Calculations on Na2ThAu2Te4 in C2/m, No. 12 with PBEsol (remark: doubtful) yield a mean electronic relative permittivity of 10.07 and a long-wavelength refractive index (mean over directions) of 3.174. Calculations on zinc blende ZnO (under uniaxial strain of +1.2% in the [001] direction) with r2SCAN (remark: without LO-TO splitting) yield a top optical phonon of 395 cm-1. Experiment gives ZnO (P63mc) a highest zone-centre phonon of 552 cm⁻¹ (the silent B1 mode, at 10 K, by inelastic neutron scattering, on a single crystal).